Simulation summary

At the PBEsol level, Hf3Co4Zn intermetallic in R-3m, no. 166 (remark: without LO-TO splitting) shows a highest optical phonon frequency at Γ of 217 cm^-1.
According to r²SCAN, Y2Zn intermetallic in I4/mcm, no. 140 has a near-Fermi-level density of states (DOS, window half-width ≈ 0.2 eV) of 1.498 states/eV per atom, a ħω_p (directional average) of 2.968 eV, a ħω_p,ab of 2.202 eV, a Drude plasma energy ħω_p along the c axis of 4.090 eV, a ⟨ρλ⟩ (orientational average) of 15.04 10⁻¹⁶ Ω m² and an in-plane ρλ product of 21.02 10⁻¹⁶ Ω m².
According to HSE06, NbRh2Zn intermetallic in P4/mmm, no. 123 has a mean atomic volume of 14.5 Å³/atom.
According to M06-SX, NS in P21/c (remark: doubtful: a label or description may not fit the structure that was computed) has a theoretical lowest direct bandgap of 4.173 eV.
According to LDA, InGaPSb in P3m1 (on the lattice of InGaAsSb) has a near-Fermi-level density of states (DOS, window half-width ≈ 0.2 eV) of 0.159 states/eV per atom and a Fermi-surface average of vF of 3.286 10⁵ m/s.
According to HISS, MgScHf in P4/nmm has a theoretical band gap of 0.00 eV.
According to PBE0+SOC, magnesium selenate (MgSeO4) in I-4, no. 82 ((001) in-plane biaxial strain of +1.5%, no out-of-plane cell relaxation) has a theoretical lowest direct bandgap of 7.019 eV.
According to MACE-MPA-0 (machine-learned potential), La4Cu2AuGe in Pmm2 has a transverse elastic wave velocity in the polycrystal of 1.248 km s⁻¹ and an elastic Debye temperature θD of 140.4 K.
At the r²SCAN level, SnCd5Se5Te in P3m1 (on the lattice of SnGe5Se5Te) shows a theoretical band gap of 0.00 eV.
According to r²SCAN, ordered WSi0.5Ge0.5 in Cmmm, no. 65 has a near-Fermi-level density of states (DOS, window half-width ≈ 0.2 eV) of 0.623 states/eV per atom and a Fermi-surface average of vF of 6.896 10⁵ m/s.
According to rev-vdW-DF2, CaCu in R-3m has a mean atomic volume of 26.1 Å³/atom.
According to PBEsol, Ta2Al in I4/mmm has a theoretical band gap of 0.00 eV. In experiments on Ta2Al (P42/mnm), the band gap is 0 eV (metallic, no gap).
According to SCAN+rVV10, CuAl2S3Br in Cm has a theoretical band gap of 2.16 eV.
According to PBEsol, zirconium niobium molybdenum nitride (ZrNbMo2N4) in Pmm2, no. 25 has a resistivity ρ at 300 K of 33.4 μΩ-cm.
According to HSE06, hafnium niobium ruthenium nitride (HfNb3Ru2N6) in P3m1, no. 156 has an E_form of -0.47 eV atom⁻¹.
At the rMS-RPBEl level, Ta2SbAsO10 in P-4, no. 81 shows an E_form of -1.77 eV atom⁻¹.
At the PBEsol+D3(BJ) level, ordered In0.5Ga0.5As in Cm, no. 8 shows a mean atomic volume of 24.6 Å³/atom.
According to r²SCAN, KH2N in P2_1/m, no. 11 has a mean atomic volume of 13.1 Å³/atom. In the lab, it shows a volume of 13.86 Å³/atom (diffraction).
According to PET-OMat-S (machine-learned potential), Zn2HgS2Se in Imm2, no. 44 has a VRH shear modulus G of 24.41 GPa, a Hill-averaged Young's modulus of 64.23 GPa, a Hill-averaged Poisson ratio of 0.315, an aggregate compressional wave velocity VP of 4.018 km s⁻¹, a transverse elastic wave velocity in the polycrystal of 2.086 km s⁻¹ and an elastic Debye temperature θD of 243.0 K.
According to PBEsol, Cu3Mn intermetallic in R-3m, no. 166 (remark: not the ground state) has a frequency of the lowest Γ-point optical mode (negative values denote imaginary frequencies) of -35.55 cm^-1.
At the vdW-DF2 level, La2IrNi intermetallic in R3m, no. 160 (remark: doubtful) shows a Fermi-surface average of vF of 1.985 10⁵ m/s.
At the r2SCAN+SOC level, Mo3AsP2 in P-6m2, no. 187 shows a mean atomic volume of 15.0 Å³/atom.
At the HSE06 level, GaIn3P2As2 in Amm2, no. 38 shows a theoretical band gap of 0.77 eV.
At the PET-MAD-S 1.6 (machine-learned potential) level, NbAl5 intermetallic in P6_322, no. 182 shows a mean atomic volume of 16.0 Å³/atom.
According to PBEsol, CaAuAs in P-62m has an E_form of -0.85 eV atom⁻¹.
According to SG4, lithium copper sulfide (LiCuS) in F-43m, no. 216 has a mean atomic volume of 13.7 Å³/atom.
At the HSE06 level, ZnKCsSiTe4 in I222, no. 23 shows a maximum phonon frequency at Γ (simulation cell) of 367.6 cm^-1 and an alloy formation enthalpy from the I-42m parent compounds Cs2ZnSiTe4 and K2ZnSiTe4 of 8.504 meV per atom.
At the PBEsol level, Sc6Ru2LiAg3 intermetallic in I4mm, no. 107 shows an aggregate compressional wave velocity VP of 4.870 km s⁻¹, a transverse elastic wave velocity in the polycrystal of 2.576 km s⁻¹ and an elastic Debye temperature θD of 326.1 K.
At the r²SCAN level, La4Sc intermetallic in R-3m, no. 166 (under 2 GPa) shows a frequency of the lowest Γ-point optical mode (negative values denote imaginary frequencies) of 21.55 cm^-1.
At the HSE06 level, RbCl2F in P4/mmm shows a frequency of the lowest Γ-point optical mode (negative values denote imaginary frequencies) of 57.89 cm^-1.
According to r²SCAN, CdCu2GeTe4 in I-42m, no. 121 has a mean atomic volume of 28.7 Å³/atom.
According to r²SCAN, TlCaSbBr2F4 in C2, no. 5 has an E_form of -2.36 eV atom⁻¹.